Simulation summary

Within DFT-PBE, SrC2-II (C2/c) (-1% uniaxial strain along [001]) (remark: without LO-TO splitting) is found to have a top zone-centre optical mode of 1867 cm-1. Experiment gives unstrained SrC2 (I4/mmm) a highest zone-centre phonon of 1847 cm⁻¹ (powder, Raman).

ScGaInAlO6 (Cm) (+1.6% uniaxial strain along [010]) was studied in TASK (remark: doubtful), where its hole eff. mass (directional harmonic avg.) equals 2.217 m_e.

BaSrZr$_{2}$O$_{6}$ (P4/mmm) was studied in DFT-PBE, where its unit-cell edge length a equals 4.194 Å, its lattice parameter c equals 8.388 Å, its crystallographic density D$_{x}$ equals 5.664 g/cm3 and its mean NN distance equals 2.261 Å.

HfTiZr2O8 (Immm) (on the lattice of HfTiGe2O8) was studied in DFT-PBE, where its mean NN distance equals 1.941 Å and its average nearest-neighbor distance at the 6-coordinate Zr site equals 2.016 Å.

Ga2PAs (P3m1) (-0.8% uniaxial strain along [0001]) was studied in HSE06@PBE, where its calculated electronic band gap equals 1.46 eV. Measurements on unstrained GaP0.5As0.5 (alloy, F-43m) find a band gap of 2.05 eV.

B2 YAg was studied in DFT-PBE, where its volume equals 24.2 Å3/atom. Measurements on YAg (Pm-3m) find a volume of 23.70 Å³/atom (diffraction).

Hf$_{2}$SSe$_{3}$ (P1) (on the lattice of Pt2SSe3) was studied in DFT-PBE, where its density of states within about 0.2 eV of the Fermi energy equals 0.097 states/eV per atom.

TiPtPd$_{2}$Si$_{4}$ (Pm) (-1% uniaxial strain along [010]) was studied in DFT-PBEsol, where its longest Si–neighbour distance in the first coordination sphere equals 2.704 Å and its mean ε$_{trans}$ equals 0.379 %.

MgZnO2 (P3m1) (+1.6% uniaxial strain along [0001], other dimensions held) was studied in DFT (LDA), where its calculated minimum direct band gap equals 1.887 eV. Measurements on MgZnO2 (alloy, P63mc) find a band gap of 4.5 eV (film).

Zn3SSeTe (P3m1) was studied in RPBE, where its calculated electronic band gap equals 0.41 eV.

Within SevenNet-0 (machine-learned potential), Pt$_{8}$Al$_{2}$Te (P4/mmm) is found to have a single-crystal elastic constant C44 of 8.60 GPa.

An isolated sheet of HfSnS$_{2}$Se$_{2}$ (-2% uniaxial strain in its plane, at right angles to a shortest lattice vector) was studied in DFT-PBE (remark: doubtful), where its work function Φ equals 6.17 eV.

Within AM05, La2YLuO6 (P3m1) (+1% uniaxial strain along [0001]) is found to have a calculated electronic band gap of 4.00 eV.

Within DFT (r2SCAN), hexagonal FeTe (P6$_{3}$/mmc) (+1% uniaxial strain along [0001], other dimensions held) is found to have a net magnetization of 1.07 μB per atom.

Within HSE03, CdHgSTe (R3m) is found to have a calculated electronic band gap of 0.00 eV.

NbMoN2 (P63/mmc) (-3% biaxial strain in the (0001) plane) was studied in DFT-PBE, where its volume equals 10.0 Å3/atom.

Within DFT (LDA), CeCu3GaAl (P2/m) (+1.2% biaxial strain in the (010) plane) is found to have a volume of 15.5 Å3/atom.

rutile NiF$_{2}$ was studied in DFT-PBE (remark: not the ground state; doubtful), where its lowest zone-centre optic mode frequency (negative when imaginary) equals 50.74 cm-1.

InTe (P$\bar{6}$m2) was studied in r²SCAN+rVV10, where its lowest zone-centre optic mode frequency (negative when imaginary) equals 16.85 cm-1.

Within HSE06@PBE, SrSn$_{3}$O$_{4}$ (Cm) is found to have a calculated minimum direct band gap of 1.466 eV.

Within MACE-MPA-0 (machine-learned potential), KLiTa$_{2}$O$_{6}$ (Pmm2) (-0.8% uniaxial strain along [010]) is found to have an energy relative to the unstrained structure of 0.739 meV atom⁻¹ and an applied uniaxial stress (σ > 0 for tension) of -2.283 GPa.

IrNi3Si4 (Cc) (-0.8% uniaxial strain along [001]) was studied in DFT (r2SCAN), where its unit-cell edge length a equals 6.532 Å, its b-axis lattice constant equals 10.61 Å, its lattice parameter c equals 6.625 Å, its crystallographic density D$_{x}$ equals 7.954 g/cm3, its mean NN distance equals 2.297 Å and its shortest Ir nearest-neighbour distance equals 2.342 Å.

HfGe$_{3}$O$_{8}$ (Cmmm) (-3.6% biaxial strain in the (001) plane) was studied in HSE06@PBE, where its calculated electronic band gap equals 4.17 eV.

An isolated sheet of GeSb$_{2}$Te$_{4}$ (+3% biaxial strain in its plane) was studied in DFT (r2SCAN) (remark: doubtful), where its ionization potential equals 4.88 eV.